Calculated properties

crystal; space group; system; experiment; theory; remark; result
Cu₂SiS₃(1 0 0); Cmc2₁; film thickness 10.8 Å; bulk Cu2SiS3 (Cc): band gap = 2.56 eV (powder); HSEsol; -; theoretical direct band gap 3.045 eV
AgCuIn₂Te₄; I-42m; -; -; HSE06; -; theoretical direct band gap 0.703 eV
Mg₂Cd₃S₂Se₃(0 1 0); Cm; film thickness 4.2 Å; -; MS-B86bl; -; theoretical direct band gap 2.896 eV
Ga₃Al₂P₄Sb(0 1 0); Imm2; film thickness 7.9 Å; -; HSE06; -; theoretical direct band gap 1.569 eV
RbGeSbBr₆(11-20); P312; film thickness 10.8 Å; -; sX-LDA; -; theoretical direct band gap 2.657 eV
Sc2Zr2O7; C2/m; -; -; HSE12; -; theoretical direct band gap 6.543 eV
BaSF(1 0 0); C2/m; film thickness 8.8 Å; bulk BaSF (C2/m): band gap = 2.7 eV (optical reflectance); HSE12s; -; theoretical direct band gap 2.819 eV
PtS₂(0 0 1); Fd-3m; film thickness 12.5 Å; -; LDA; doubtful: the gap is so narrow that the bands may be crossed or inverted; theoretical direct band gap 0.078 eV
Pb₂CdSnSe₄(11-20); R3m; film thickness 4.2 Å; -; HSE06; -; theoretical direct band gap 2.248 eV
Rb₂CdF₄(0 0 1); I4/mmm; film thickness 20.7 Å; -; sX-LDA; -; theoretical direct band gap 6.710 eV
In2B2As3Sb; Cm; (010) surface, 5.6 Å film; -; HSE06; doubtful; theoretical direct band gap 0.494 eV
AgInTe2; Pna21; (010) surface, 13.6 Å film; bulk AgInTe2 (I-42d): smallest direct gap = 1.12 eV (300 K, absorption); N12-SX; -; theoretical direct band gap 1.595 eV
HgSe; Pmmn; -; HgSe (F-43m): band gap = 0.0 eV (zero-gap material); HSE06; -; theoretical direct band gap 0.381 eV
Ag4SiO4; P42/n; (001) surface, 4.6 Å film; -; HSE12s; -; theoretical direct band gap 1.719 eV
LaH₂I; R-3m; 2D slab, thickness of 2 layers; -; HSEsol; -; "theoretical direct band gap 3.322 eV; harmonic average of the effective mass of holes over crystal directions 0.738 m_e"
LaZrSbO₆(11-20); P312; film thickness 10.8 Å; -; HSE12s; -; theoretical direct band gap 4.814 eV
Ga4Se3Te3; Cm; (010) surface, 8.1 Å film; -; HSE06; -; theoretical direct band gap 2.381 eV
HgTl2SnI4; C2/m; (010) surface, 9.3 Å film; -; r2SCAN; -; theoretical direct band gap 2.366 eV
InGa₂P₃(1 0 0); C2; film thickness 17.7 Å; -; HSE06; -; theoretical direct band gap 1.852 eV
stibnite Sb₂S₃; -; 2D slab, thickness of 2 layers; bulk Sb2S3 (Pnma): smallest direct gap = 1.72 eV (single crystal, direct, optical absorption); r2SCAN+D3(BJ); -; theoretical direct band gap 1.704 eV
Ge3Si; Pmc21; -; -; HSE12; -; theoretical direct band gap 0.969 eV
SrSn2Te3; P-3m1; (11-20) surface, 6.8 Å film; -; HISS; -; theoretical direct band gap 0.757 eV
InAlS₂(0 1 0); Ima2; film thickness 4.5 Å; -; HISS; -; theoretical direct band gap 2.894 eV
antiferroelectric KCN(0 0 1); -; film thickness 15.8 Å; -; r2SCAN; -; theoretical direct band gap 5.346 eV